In the lab, GaAs (F-43m) shows a Knoop hardness of 750 kgf/mm², or 7.35 GPa (cubic, 298 K), a longitudinal speed of sound of 5.24 km/s, a transverse speed of sound of 3.35 km/s (300 K) and a Debye temperature of 345 K (zincblende, 0 K, from elastic constants). Within PBE, GaAs is found to have an empirically predicted hardness HV of 6.128 GPa, an aggregate compressional wave velocity VP of 4.768 km/s, a polycrystalline transverse sound velocity of 2.832 km/s and a θD^el of 324.9 K.
In the lab, GaP (F-43m) shows a Knoop hardness of 8.24 GPa, a longitudinal speed of sound of 6.33 km/s, a transverse speed of sound of 3.75 km/s and a Debye temperature of 450 K (zincblende). Within PBEsol, GaP is found to have an empirically predicted hardness HV of 7.591 GPa, an aggregate compressional wave velocity VP of 6.162 km/s, a polycrystalline transverse sound velocity of 3.521 km/s and a θD^el of 424.8 K.
When GaSb (F-43m) is measured, the Knoop hardness is 4.48 GPa (sphalerite, varies by 0.27 GPa with indenter orientation), the longitudinal speed of sound is 4.3 km/s, the transverse speed of sound is 2.52 km/s and the Debye temperature is 270 K (sphalerite, at 80 K). Within PET-MAD-S 1.6 (machine-learned potential), GaSb is found to have an empirically predicted hardness HV of 4.339 GPa, an aggregate compressional wave velocity VP of 3.976 km/s, a polycrystalline transverse sound velocity of 2.286 km/s and a θD^el of 246.3 K.